At the DFT-r2SCAN level, neutral aluminum on the phosphorus site (site 2 of 3) in orthorhombic InAlB2P4 (space group Pmm2) (32-atom simulation cell) shows a mean outward displacement of first-shell atoms from the defect site of 0.220 Å and a largest displacement magnitude among host-lattice atoms of 0.383 Å.

At the r²SCAN+SOC level, InGaAl3Sb5 (space group Imm2) (remark: doubtful: it includes the strain energy of another functional's geometry) shows an enthalpy of formation of -0.25 eV atom⁻¹.

According to SCAN+rVV10, CaPd6In6 (space group Immm) has an electronic density of states near the Fermi level (within about 0.4 eV) of 0.479 states/eV per atom.

According to DFT (LDA), V3Ag2 (space group I4/mmm) has an electronic density of states near the Fermi level (within about 0.4 eV) of 0.843 states/eV per atom.

According to DFT-HSE06, Cd substituting for In (next to 3 Ag and 9 In) in Ag3In4Sn (space group P3m1) (1 in 16) (remark: doubtful: it includes the strain energy of another functional's geometry) has a substitution energy of -0.06 eV.

According to r²SCAN+rVV10, a sheet of MnS2O6F2 (space group P-3) (2 layers) has a directionally averaged hole effective mass (harmonic mean) of 3.904 m0 and a max. atomic spin moment m_s of 4.438 Bohr magnetons.

At the v2-sregTM level, orthorhombic TaPd2 (space group Immm) shows an electronic density of states near the Fermi level (within about 0.4 eV) of 0.589 states/eV per atom.

At the DFT-PBEsol level, a (311) film of PtAl2 (about 7 Å thick, with In for the outermost Al) shows an average nearest-neighbour interatomic distance of 2.509 Å, a vertical height h between the lowest and highest atoms of 6.732 Å and a substituent–host NN distance in the slab of 2.661 Å.

At the N12-SX level, tetragonal Zn2SeTe (space group I-42d) shows a calculated band gap of 2.16 eV. As measured, ZnSe0.5Te0.5 (alloy, F-43m) has a band gap of 2.3 eV.

According to DFT (LDA), the (100) surface of monoclinic KLiZnTe2 (space group C2/m) (12.0 Å thick) has a conduction band minimum below the vacuum level of 2.62 eV.

According to DFT-HSE06, a freestanding sheet of hexagonal tungsten ditelluride (space group P-6m2) (3 monolayers) has a calculated band gap of 1.42 eV. Experimentally, WTe2 (6-layer polytype, Pmn21) has a band gap of 0.03 eV (film, doped, 2 layers, 10 K, ARPES).

At the DFT-HSE06 level, a film with its surfaces parallel to the (100) planes of Zr2ZnAl (~11 Å thick ({110} of the parent tetragonal lattice), outermost Al replaced by Ga) shows an electronic density of states near the Fermi level (within about 0.2 eV) of 0.757 states/eV per atom.

At the HSEsol+SOC level, the (001) surface of orthorhombic PdAu2Al6 (space group Immm) (19.0 Å thick) shows a WF of 4.64 eV.

According to SOGGA, a tungsten-on-scandium substitution in monoclinic YSc2InN (space group P2/m) (1 out of 12) has an electronic density of states near the Fermi level (within about 0.4 eV) of 0.516 states/eV per atom.

At the DFT (LDA) level, the (100) surface of tetragonal PtZn3 (space group I4/mmm) (9.3 Å thick) shows a WF of 4.78 eV.

At the M06-2X level, Ca substituting for Ba in BaY2O4 (space group Fd-3m) (1 in 8) shows a calculated widest DOS gap near the Fermi level E_F of 7.259 eV and a calculated occupied-unoccupied gap of 7.259 eV.

According to DFT-HSE06, Hf2AsP (space group R-3m) (remark: doubtful: it includes the strain energy of another functional's geometry) has an enthalpy of formation of -1.24 eV atom⁻¹.

At the BEEF-vdW level, the (100) surface of tetragonal Zn5S4Te (space group I-4) (17.4 Å thick) shows an IP of 5.91 eV.

At the DFT-r2SCAN level, a neutral ruthenium-site vacancy (12-fold site) in cubic Zr4Ru7Si6 (space group Im-3m) (34-atom simulation cell) shows an electronic density of states near the Fermi level (within about 0.4 eV) of 0.565 states/eV per atom.

At the r²SCAN+SOC level, the (100) surface of monoclinic Cs2HfCl4Br2 (space group C2/m) (6.4 Å thick) (remark: doubtful: it includes the strain energy of another functional's geometry) shows a surface energy σ of 0.12 J/m².

At the DFT-PBEsol level, Ruddlesden–Popper Sr3V2O7 (space group I4/mmm) shows an average volume per atom of 12.1 Å^3/atom.

At the DFT-HSE06 level, a neutral tellurium-site vacancy (site 2 of 4) in a sheet of rhenium ditelluride (36-atom simulation cell) (remark: doubtful) shows a conduction band minimum below the vacuum level of 3.93 eV.

According to DFT-HSE06, the (100) surface of tetragonal HfTi2Ga2 (space group P4/mbm) (3.6 Å thick) has a WF of 4.10 eV.

According to MGGAC, a platinum-on-boron substitution in zincblende boron phosphide (1 out of 27) has a calculated occupied-unoccupied gap of 0.000 eV.

According to TPSS, a freestanding sheet of rhombohedral Ta2WMoO11 (space group R3m) (2 monolayers) (remark: doubtful) has a conduction band minimum below the vacuum level of 6.10 eV.

According to r²SCAN+D3(BJ), rhombohedral Cs2Cu3SnF12 (space group R-3m) (remark: not the ground state) has a max. atomic spin moment m_s of 0.798 Bohr magnetons. Measurements on Cs2Cu3SnF12 (monoclinic low-temperature phase, P21/c) find an ordered moment of 0.52 μB (for Cu, 10 K, neutron powder diffraction).

According to DFT (LDA), a freestanding sheet of monoclinic Zr2TaTe6 (space group C2/m) (1-layer-thick film) has a WF of 4.78 eV.

At the GAM level, monoclinic Hf5ZrZn2P2 (space group Cm) (remark: doubtful: it relaxed to a cell whose proportions differ from the given one's by over 8%) shows a calculated band gap of 0.00 eV.

At the DFT-r2SCAN level, tetragonal Mg2LaPd2 (space group I4/mmm) shows a calculated band gap of 0.00 eV.

According to rev-vdW-DF2, the (100) surface of tetragonal LaZnAs2 (space group P4/nmm) (6.1 Å thick) (remark: doubtful: it includes the strain energy of another functional's geometry) has a surface energy σ of 0.84 J/m².

According to DFT-PBEsol, a film with its surfaces parallel to the (10-11) planes of Ta6Mo (around 8 Å thick, {653} surface in the parent cubic setting, substitutional Hf on the outermost Ta sites) has an average nearest-neighbour interatomic distance of 2.710 Å, a vertical height h between the lowest and highest atoms of 7.694 Å and a substituent–host NN distance in the slab of 2.805 Å.

According to SOGGA, Y substituting for Ta in Ba3Ta2O7 (space group I4/mmm) (1 in 4) has an electronic density of states near the Fermi level (within about 0.4 eV) of 0.248 states/eV per atom.